Computed values

Formula, Space group, Case, observed, Method, Remark, Result
trigonal Zn3S2Se, P3m1, "(11-20) slab, t_film = 3.9 Å", -, TPSS, -, IP 6.0 eV
monoclinic Ce2AuP2O, C2/m, "(110) slab, t_film = 3.9 Å", -, PBEsol, -, avg. NN distance r_NN 2.280 Å; distance between the top and bottom atomic planes of the slab 3.037 Å; closest atom–atom distance 2.144 Å
tetragonal CeRuSi3, I4mm, "(100) slab, t_film = 4.1 Å", "bulk CeRuSi3 (I4mm): band gap 0 eV (a metal, no gap)", HSE06, -, theoretical energy band gap 0.0 eV
tetragonal Ti3TaAl4, P4/mmm, "substitutional Ga on the Al site (next to 4 Al and 8 Ti), site fraction 1/16", -, r²SCAN-L, -, density of states within about 0.4 eV of the Fermi energy 0.752 states/eV per atom
rhombohedral Sc4IrCoNi2, R-3m, -, -, r²SCAN, -, density of states within about 0.2 eV of the Fermi energy 0.602 states/eV per atom
orthorhombic Ca3CrN3, Cmcm, -, -, r²SCAN+rVV10, -, density of states within about 0.4 eV of the Fermi energy 0.138 states/eV per atom; spin polarization near the Fermi level 62.72 %
tetragonal La2Pt4AlGe3, P-4m2, "neutral La-site vacancy, 30-site supercell, all Δμ = 0 relative to the elemental phases", -, PET-OMat-S (machine-learned potential), -, formation energy E_f 4.0 eV
rhombohedral Ca4Au2Ge, R-3m, "(0001) slab, t_film = 16.5 Å", -, PBEsol, -, surface formation energy 0.5 J m-2
Ta2Te2Se, -, "neutral Se-site vacancy in a sheet, supercell size: 30 atoms", -, HSE06, doubtful, E_vac − E_F 4.7 eV
trigonal SrMn2F6, P-31m, "(10-11) slab, t_film = 7.0 Å", -, HISS, doubtful: the result may have an error that comes from the set-up or the analysis, largest local spin magnetic moment μ_spin 4.424 μ_B
Cu3Au-type MnPt3, -, "substitutional Zn on the Pt site, site fraction 1/24", -, HISS, -, density of states within about 0.4 eV of the Fermi energy 0.390 states/eV per atom; spin polarization near the Fermi level 4.72 %; largest local spin magnetic moment μ_spin 4.414 μ_B
K3Na2I5, Immm, "(010) surface, 13.7 Å film", -, HSE06, -, theoretical min. direct gap 4.794 eV
orthorhombic RbUAuSe3, Cmcm, "(110) slab, t_film = 4.0 Å", -, r²SCAN, -, IP 4.4 eV
tetragonal RbAuC2, P4/mmm, "neutral Cu at an interstitial site, supercell size: 32 atoms", -, DD-RSH-CAM, -, theoretical maximum gap around the Fermi energy 3.048 eV; theoretical gap between the highest occupied and lowest unoccupied levels 0.000 eV
Mn4GeS8, -, "film with its surfaces parallel to the (001) planes, approximately 14 Å thick, indexed in the ordered unit cell, with Te on the outermost S sites", -, PBEsol, doubtful, avg. NN distance r_NN 2.263 Å; vertical height h between the lowest and highest atoms 13.21 Å; nearest-neighbor distance between a substituted site and the rest of the film 2.453 Å
tetragonal CaPdMnGe2, I-4m2, "(100) slab, t_film = 8.3 Å", -, r²SCAN+rVV10, -, E_vac − E_F 4.1 eV